Calculated properties

We ran PBEsol on HfTiRhAg₃ (space group P4mm, No. 99) and found that its volume is 16.7 Å³ per atom.
When GdNi₄In (space group F4̄3m, No. 216) is calculated with PBEsol, the net moment is 1.16 μB per atom. In the lab, GdNi4In (F-43m) shows a saturation moment per atom of 1.15 μB (powder, 2 K, SQUID magnetometry).
When Co2PtCu8 (space group C2/m) is calculated with r²SCAN, the density is 10.41 g/cm³, the mean distance to the nearest neighbour is 2.486 Å, the lattice constant a is 13.11 Å, the lattice constant b is 3.708 Å, the lattice constant c is 5.522 Å and the β of the conventional cell is 102.5 °.
We ran revTPSS on Fe2AgSe2 (space group I4/mmm) and found that its volume is 16.8 Å³ per atom.
We ran r²SCAN on Nb₂V₃Fe (space group R3̄m, No. 166) (+0.8% biaxial strain in the (0001) plane) and found that its computed band gap is 0.00 eV.
When Ag₂ZnCl₄ (space group Ama2, No. 40) is calculated with vdW-DF2, the hole mass (harmonic mean over directions) is 2.348 m_e.
We ran SevenNet-l3i5 (machine-learned potential) on Sc₃TiSn₂N₂ (space group P3m1, No. 156) (-1.6% biaxial strain in the (0001) plane) and found that its volume is 16.3 Å³ per atom.
When C₂N₂S (space group Pbca, No. 61) (+1% biaxial strain in the (100) plane) is calculated with rVV10, the mean electron mass is 1.71 electron masses.